{"formula": "KCu2O3", "sg": "I41/amd, #141", "xc": "r²SCAN", "volumetric mass density [g/cm³]": 4.32, "E_coh per atom [eV per atom]": 3.85, "N(EF) [per eV per atom]": 0.232}
{"formula": "bismuth trifluoride", "sg": "I-4, #82", "xc": "r²SCAN", "volume per atom [Å³/atom]": 13.7, "expt.": "BiF3 (Fm-3m): volume = 12.10 Å³/atom (295 K, diffraction)"}